Computed values

r2SCAN+rVV10 run on zinc-blende CdSe(110) (F4̄3m) finished: electron affinity Eea calculated with a semilocal XC functional = 4.85 eV, depth of the valence band maximum below the vacuum level in semilocal DFT = 5.92 eV; vs observed: CdSe (P63mc): electron affinity = 4.95 eV (approximate value); CdSe (wurtzite, P63mc): ionisation energy = 6.62 eV ((110) face, photothreshold)
DFT-r2SCAN run on CsCl-type ScCu(110) finished: H₂O adsorption energy (r2SCAN) = -1.08 eV, NH₃ adsorption energy (r2SCAN) = -1.08 eV, r²SCAN relative adsorption energy ΔΔE_ads(H₂O − NH₃) = 0.004 eV
the study of adsorption in HSE06 (starting from r2SCAN+D4's structures) run on HgSb4Te7 (P-3m1), (0001) surface (remark: on one of two sides that nearly tie) finished: ΔE_ads(CO) at the HSE06 level = 0.00 eV
DFT-HSE06 run on tetragonal Mg₄VO₅ (I4/m) finished: cell volume per atom = 9.4 A^3/atom
DFT-r2SCAN run on CuHf7Zr8O32 (I-42m) finished: cell volume per atom = 11.1 A^3/atom
DFT-r2SCAN run on CuInTe2 (I-42d) finished: bulk elastic modulus = 49 GPa; vs observed: bulk modulus = 36 GPa (chalcopyrite)
r2SCAN+rVV10 run on rhombohedral Ba₆In₅N (R3̄c) finished: cell volume per atom = 35.7 A^3/atom; vs observed: volume = 35.98 Å³/atom (293 K, diffraction)
r2SCAN+rVV10 run on InAlN2 (I-42d) finished: shear modulus = 88 GPa, E = 227 GPa
DFT-PBEsol run on tetragonal Tc₅Si₃(112) (I4/mcm) finished: E_surf = 2.47 J m⁻²
a search for hops corrected in HSE06 (with a learned potential, which alone relaxed some or all structures) run on orthorhombic LaGaO₃ finished: HSE06 diffusion barrier for interstitial hydrogen along the most favourable path = 0.36 eV
DFT-r2SCAN run on D022 TiAl₃, Oᵢ finished: O–host binding energy for a single guest atom = 2.23 eV, excess volume of the cell with one added O atom over the pristine cell = 6.6 Å³, difference in total cell magnetic moment (with minus without one interstitial O atom) = 0.00 μB
DFT-r2SCAN run on ThB12 (Fm-3m), (331) surface finished: work function = 3.67 eV
DFT-HSE06 run on orthorhombic Sr₂TiO₄ (Pbam) finished: calculated lowest direct bandgap = 4.33 eV, calculated band gap including spin-orbit coupling = 4.32 eV, crystal density = 4.97 g/cm³, energy relative to competing phases = 149 meV atom⁻¹; vs observed: Sr2TiO4 (I4/mmm): density = 4.7 g/cm³; Sr2TiO4 (Ruddlesden-Popper n=1 layered perovskite, tetragonal, I4/mmm): band gap = 3.33 eV (powder, UV-Vis diffuse reflectance)
RPBE run on Heusler-type Mn₃Si(110) (remark: on (110), next to Mn and Si) finished: RPBE dissociative adsorption energy of N₂ (adjacent fragments) = -1.07 eV
r2SCAN+rVV10 run on tetragonal NaZn₂InTe₄ (I4̄2m) finished: elongation of the equilibrium crystal shape = 1.03, flatness of the crystal's equilibrium form = 1, fraction of the Wulff shape covered by the predominant {hkl} family = 52 %, area-averaged γ of the equilibrium crystal shape (ECS) = 0.35 J m⁻², formation energy ΔEf for a 5 nm crystallite = -0.482 eV atom⁻¹, sphericity of the Wulff shape = 0.93
r2SCAN+rVV10 run on monoclinic PdRh₂Te₆ (C2/m) finished: enthalpy of formation = -0.42 eV atom⁻¹
DFT-r2SCAN run on tetragonal PbZrO₃(100) (I4/m) finished: E_surf = 0.42 J m⁻²
r2SCAN, calibrated run on tetragonal ZrFe₂Si₂ (I4/mmm), element: Fe finished: ⁵⁷Fe Mössbauer isomer shift δ = 0.21 mm/s
DFT-r2SCAN run on triclinic Ag₈Mg₃Ga₄TaF₂₈ (P1) finished: enthalpy of formation = -2.48 eV atom⁻¹
RPBE run on tetragonal Ni₄CuZn₃(101) (I4/mmm) finished: RPBE E_ads(H₂, molecular) = -0.19 eV
r2SCAN+rVV10 run on orthorhombic Co₂Ir(010) (Cmcm), spin polarization neglected finished: E_surf = 3.00 J m⁻²
r2SCAN+rVV10 run on cubic RuSe₂(201) finished: E_surf = 1.64 J m⁻²
r2SCAN, at 300 K with vibrations run on cubic Ca₆ZrO₈ (Fm3̄m) finished: mean atomic volume at T = 300 K (r²SCAN, lattice vibrations included) = 14.68 A^3/atom
RPBE run on orthorhombic V₅B₆ (Cmmm), compare: mixture finished: volume V from the Hammer–Hansen–Nørskov functional (RPBE) = 8.89 A^3/atom, energy of formation E_f at the RPBE level = -0.821 eV atom⁻¹